DFT results

Within GGA-PBEsol, monoclinic AlGa3GeSb2Te (space group Cm) is found to have a V/N of 28 Å³/atom.
orthorhombic MgZn2Te3 (space group C2221) was studied in GGA-PBEsol, where its V/N equals 30 Å³/atom.
LaSeO3F (space group P-1) was studied in r²SCAN, where its V/N equals 19 Å³/atom.
Within HSE12s, L10 MnPd (space group P4/mmm) (uniaxial [110] strain of -2.25%) is found to have a V/N of 16 Å³/atom. Measurements on unstrained MnPd (P4/mmm) find a volume of 14.84 Å³/atom (diffraction).
Hf2RuN3 (space group Immm) was studied in HSE03+SOC, where its V/N equals 11 Å³/atom.
Within rev-vdW-DF2, AuBiTe2 (space group R-3m) is found to have a V/N of 29 Å³/atom.
Within HSE, orthorhombic ordered In0.8Al0.2P0.6Sb0.4 (space group Imm2) is found to have a V/N of 28 Å³/atom.
Within LDA, orthorhombic AgAl (space group Pmma) is found to have a V/N of 16 Å³/atom. Experiment gives AgAl (R-3m) a volume of 17.18 Å³/atom (diffraction).